Calculated properties

famatinite-type In₀.₂₅Ga₀.₇₅P by DFT-r2SCAN -> heat of formation -0.47 eV/atom
(AsBr₃)(BrCl)₃ in R3, #146 by rev-vdW-DF2 -> heat of formation -0.21 eV/atom
BaMgGe₂ in Pnma, #62 by DFT-PBEsol -> heat of formation -0.54 eV/atom
HgF₂ (mercuric fluoride) in P6̄2m, #189 by r2SCAN+D4 -> heat of formation -1.62 eV/atom [measured: HgF2 (fluorite (C1), Fm-3m): formation enthalpy = -422.6 kJ/mol (298.15 K)]
Zr₃P in Pnma, #62 by DFT-r2SCAN -> heat of formation -0.93 eV/atom
AlHf₃N₂ in P6₃/mmc, #194 by DFT-r2SCAN -> heat of formation -1.41 eV/atom
CoIrP in F4̄3m, #216 by DFT-r2SCAN -> heat of formation -0.47 eV/atom
HfTi2Te in P4/mmm by DFT-r2SCAN -> heat of formation -0.29 eV/atom
CaPtRh₂O₆ in Cmcm, #63 by DFT-r2SCAN -> heat of formation -1.32 eV/atom
CaCu₂O₃ in Pmmn, #59 by rev-vdW-DF2 -> heat of formation -1.51 eV/atom
ScNi in Pm3̄m, #221 by DFT-r2SCAN -> heat of formation -0.47 eV/atom [measured: formation enthalpy = -0.463 eV per atom (give or take 0.024, by direct synthesis calorimetry)]
Li₃FeF₆ (lithium hexafluoroferrate) in R3̄, #148 by DFT-HSE06 -> heat of formation -2.92 eV/atom
Ag₂SO₄ (silver sulfate) in Ccce, #68 by r2SCAN+D4 -> heat of formation -0.91 eV/atom [measured: Ag2SO4 (Fddd): formation enthalpy = -716 kJ/mol (298.15 K, evaluated thermochemical table)]
KSn₂SbTe₄ in P2/m, #10, no spin by r2SCAN+rVV10 -> heat of formation -0.38 eV/atom
AgSCN (silver thiocyanate) in R3m, #160 by DFT-r2SCAN -> heat of formation 0.24 eV/atom [measured: AgSCN (thiocyanate, C2/c): formation enthalpy = 21 kcal/mol (298 K)]
LuIr₂BeB in Cmcm, #63 by DFT-r2SCAN -> heat of formation -0.78 eV/atom
La2Hg2Cd12Zn3 in C2/m by DFT-r2SCAN -> heat of formation -0.22 eV/atom
Hf₃Zr₃NiTe₂ in P6̄2m, #189 by DFT-r2SCAN -> heat of formation -0.64 eV/atom
LaPd₃Ga₂ in P6/mmm, #191 by DFT-r2SCAN -> heat of formation -0.84 eV/atom
CsBa₂AsH₂ in P3̄m1, #164 by r2SCAN+D3 -> heat of formation -0.77 eV/atom
L10 VIr in P4/mmm, #123 by DFT-r2SCAN -> heat of formation -0.56 eV/atom
Li2PbSiS4 in I-42m by DFT-r2SCAN -> heat of formation -1.09 eV/atom
V₃BN in Cmcm, #63 by DFT-r2SCAN -> heat of formation -1.00 eV/atom
Mg3InN in Pm-3m by DFT-r2SCAN -> heat of formation -0.43 eV/atom